Computed values

Crystal	Symmetry	System	Method	Remark	Result	experiment
NaLiTa2O6	No. 146	ordered, space group R3, 46% unlike pairs	r²SCAN	-	atomic volume 12.0 Å³/atom	-
Co2Pd5Ni5	C2/m	-	r²SCAN	-	crystallographic density D_x 10.38 g cm⁻³; avg. NN distance r_NN 2.538 Å; cell parameter a 11.27 Å; lattice parameter b 3.584 Å; c 8.375 Å; angle between the a and c axes of the conventional cell 116.9 deg	-
Cu2HfSe3	No. 12	-	r²SCAN	doubtful	hole effective mass (harmonic mean over directions) 0.519 m_0	-
In2SnS	No. 1	-	r²SCAN	-	DOS within ~0.4 eV of E_F 0.203 states/eV per atom; energy relative to the I-42d ordering 55.72 meV per atom	-
InGeP	No. 156	-	PET-OMAD-S (machine-learned potential)	-	formation energy from the elements 0.00 eV atom⁻¹	-
AgAuSnO2	No. 15	-	r²SCAN	-	cell parameter a 8.260 Å; lattice parameter b 9.131 Å; c 5.871 Å; crystallographic density D_x 8.937 g cm⁻³; avg. NN distance r_NN 2.097 Å; angle between the a and c axes of the conventional cell 130.1 deg	-
Bi2S2Se	No. 58	-	PBE0-1/3	-	computed energy band gap 2.18 eV	-
chalcopyrite copper aluminum diselenide	-	-1% axial strain in the [001] direction	HSE06	-	atomic volume 21.8 Å³/atom	unstrained CuAlSe2 (I-42d): volume 21.54 Å³/atom (diffraction)
HfIrAg	No. 63	-	SevenNet-0 (machine-learned potential)	doubtful: it relaxed to a cell whose proportions differ from the given one's by over 8%	atomic volume 17.7 Å³/atom	-
C16H15	No. 2	at 1.5 gigapascals	r²SCAN+D3(BJ)	-	longest C–neighbour distance in the first coordination sphere 1.496 Å; volume change -9.352 %	-
VRuCoAg	No. 47	-	AM05	-	DOS within ~0.2 eV of E_F 0.768 states/eV per atom; ⟨v_F⟩ 2.568 10⁵ m/s; spin polarisation in the vicinity of the Fermi level -54.26 %; max. atomic spin moment m_s 1.008 Bohr magnetons	-
Mn5Co	Amm2	-	PET-OMat-S (machine-learned potential)	-	formation energy from the elements -0.03 eV atom⁻¹	-
In2SeS	P-6m2	-1% biaxial strain in the (0001) plane	rev-vdW-DF2	-	hole effective mass (harmonic mean over directions) 0.199 m_0; energy difference ΔE with respect to the unstrained lattice 1.476 meV per atom; average in-plane stress (tensile positive) -0.828 GPa	-
ordered Cs0.5Rb0.5H	No. 123	+2.4% biaxial strain parallel to (110)	PBEsol+D3(BJ)	-	atomic volume 23.5 Å³/atom	-
InGa3Al2N6	No. 21	-	PBEsol	-	hole effective mass (harmonic mean over directions) 0.425 m_0; G_H 95.63 GPa; VRH Young's modulus 244.1 GPa; isotropic Poisson ratio (VRH) 0.277; Vickers hardness predicted by an empirical model 14.44 GPa	-
Y2Pd5Si2	No. 123	-	r²SCAN	-	DOS within ~0.2 eV of E_F 0.317 states/eV per atom; G_H 59.36 GPa; VRH Young's modulus 156.0 GPa; elastic stiffness constant C11 193.4 GPa; elastic stiffness constant C12 105.6 GPa; elastic stiffness constant C13 113.2 GPa	-
YZnAl	No. 194	-	SG4	-	computed energy band gap 0.00 eV	-
Pd2Ge3	No. 194	-	PBEsol	-	DOS within ~0.2 eV of E_F 0.345 states/eV per atom	-
CdMn3Se2Te2	No. 160	-	r²SCAN	not the ground state	atomic volume 29.7 Å³/atom	-
LiC2Se2	C2/m	-	LDA	-	formation energy from the elements 0.18 eV atom⁻¹	-
Al6MoO12	R-3	-	PBEsol	-	formation energy from the elements -2.75 eV atom⁻¹	-
InNbO4 (indium niobate)	No. 13	+1.5% strain along [010], no Poisson relaxation	r²SCAN	-	avg. NN distance r_NN 1.961 Å; minimum first-shell distance around Nb 1.890 Å; longest Nb–neighbour distance in the first coordination sphere 2.168 Å	-
Zr3B2	No. 127	-	MACE-MPA-0 (machine-learned potential)	-	atomic volume 15.2 Å³/atom	-
Zr4WMn5	No. 123	-	optPBE-vdW	-	magnetic moment 0.12 μ_B/atom	-